DFT results

- 4H-elemental silicon: DFT-HSE06 calculated smallest valence-to-conduction band gap at the same k-point 2.075 eV [experimental value: Si (Fd-3m): smallest direct gap 3.48 eV]
- PbGeSi2O8 [No. 6]: DFT-HSE06 calculated smallest valence-to-conduction band gap at the same k-point 2.196 eV
- cadmium metastannate [No. 12]: HSEsol calculated smallest valence-to-conduction band gap at the same k-point 2.172 eV [experimental value: CdSnO3 (Pnma): band gap 3.0 eV (powder)]
- yttrium orthotantalate [No. 14]: MS2 calculated smallest valence-to-conduction band gap at the same k-point 2.902 eV [experimental value: YTaO4 (C2/c): optical gap 5.0 eV (single crystal, absorption edge from Tauc plots of polarized transmittance)]
- zinc-blende GaP [F-43m]: GW (G0W0@PBE) calculated smallest valence-to-conduction band gap at the same k-point 2.454 eV [experimental value: smallest direct gap 2.77 eV (E0 transition)]
- caesium hexafluorobismuthate [No. 148]: HSE06@PBE calculated smallest valence-to-conduction band gap at the same k-point 5.328 eV
- SnSiWO6 [No. 146]: MS2 calculated smallest valence-to-conduction band gap at the same k-point 1.628 eV
- CaPbS2 [P4/mmm], on the lattice of CaPbSe2: DFT-PBE calculated smallest valence-to-conduction band gap at the same k-point 1.082 eV
- YSc3Ga3N7 [No. 107]: DFT-PBE (remark: doubtful: the gap is so narrow that the bands may be crossed or inverted) calculated smallest valence-to-conduction band gap at the same k-point 0.138 eV
- Si7Ge [No. 215]: DFT-HSE06 calculated smallest valence-to-conduction band gap at the same k-point 0.983 eV
- Mg2SSe [P3m1]: PBE0 calculated smallest valence-to-conduction band gap at the same k-point 4.429 eV
- Ca3SiO [No. 221]: DFT-HSE06 calculated smallest valence-to-conduction band gap at the same k-point 0.530 eV [experimental value: Ca3SiO (Pnma): band gap 0.87 eV (powder, diffuse reflectance)]
- BeCd3S2Se2 [No. 156]: GLLB-SC calculated smallest valence-to-conduction band gap at the same k-point 2.012 eV
- In3GaAs4 [No. 215], uniaxial strain ∥ [111]: +0.8%: DFT-HSE06 calculated smallest valence-to-conduction band gap at the same k-point 0.280 eV [experimental value: unstrained In0.75Ga0.25As (alloy, F-43m): band gap 0.57 eV (12 K, band-to-band photoluminescence peak)]
- Ba2ZrPbO6 [No. 225], under biaxial strain of +1% in the (111) plane: DFT-PBE calculated smallest valence-to-conduction band gap at the same k-point 1.707 eV
- B2AsP [No. 160]: rSCAN calculated smallest valence-to-conduction band gap at the same k-point 2.944 eV
- GaB5N3As3 [No. 187]: DFT (LDA) calculated smallest valence-to-conduction band gap at the same k-point 0.338 eV
- Sn2ZrTiO6 [No. 99]: DFT-PBEsol calculated smallest valence-to-conduction band gap at the same k-point 2.317 eV
- Cd4S3Se [No. 215], uniaxial strain ∥ [110]: +2%: HSE06@PBE calculated smallest valence-to-conduction band gap at the same k-point 1.624 eV
- LaLuAl2O6 [No. 164], (11-20)-plane biaxial strain: +2.25%, cell clamped out of plane: mBJ calculated smallest valence-to-conduction band gap at the same k-point 4.561 eV
- θ-aluminium oxide, under biaxial strain of -1.6% in the (001) plane: HSE06@PBE calculated smallest valence-to-conduction band gap at the same k-point 6.998 eV [experimental value: unstrained Al2O3 (R-3c): band gap 8.8 eV]
- YScTa2O8 [No. 3], under biaxial strain of +0.5% in the (001) plane: GW (G0W0@PBE) calculated smallest valence-to-conduction band gap at the same k-point 5.974 eV
- antifluorite rubidium sulphide, under biaxial strain of -2% in the (001) plane: HSE06@PBE calculated smallest valence-to-conduction band gap at the same k-point 3.335 eV
- Sc2In3Al3N8 [No. 35], [100], [001] shear strain component = +1.5%: DFT-HSE06 calculated smallest valence-to-conduction band gap at the same k-point 2.625 eV
- sodium niobium oxide [No. 221]: DFT-r2SCAN calculated smallest valence-to-conduction band gap at the same k-point 2.885 eV [experimental value: NaNbO3 (Pbcm): smallest direct gap 4.45 eV (295 K, spectroscopic ellipsometry)]
- cubic strontium hafnium oxide: optB88-vdW calculated smallest valence-to-conduction band gap at the same k-point 4.028 eV [experimental value: SrHfO3 (Pnma): band gap 6.1 eV (film, spectroscopic ellipsometry)]
- PbSnSSe [No. 38]: vdW-DF-C09 calculated smallest valence-to-conduction band gap at the same k-point 0.584 eV
- KBiHf2O6 [No. 38], (001)-plane biaxial strain: +4.5%, cell clamped out of plane: HSE06@PBE calculated smallest valence-to-conduction band gap at the same k-point 4.926 eV
- MgZnO2 [No. 6], under biaxial strain of +1% in the (010) plane: DFT-PBE calculated smallest valence-to-conduction band gap at the same k-point 1.613 eV [experimental value: MgZnO2 (alloy, P63mc): band gap 4.5 eV (film)]
- Ga5AlAs6 [No. 8]: HSE06@PBE calculated smallest valence-to-conduction band gap at the same k-point 1.057 eV
- double perovskite Na2LiAlH6, uniaxial strain ∥ [110]: +1%: HSE06@PBE calculated smallest valence-to-conduction band gap at the same k-point 3.855 eV
- WMoS2Se2 [P3m1], at 1 GPa: GFN1-xTB (tight binding) calculated smallest valence-to-conduction band gap at the same k-point 1.378 eV [experimental value: WMoS2Se2 (alloy, P63/mmc): optical gap 1.74 eV (nanostructure, UV-Vis absorbance)]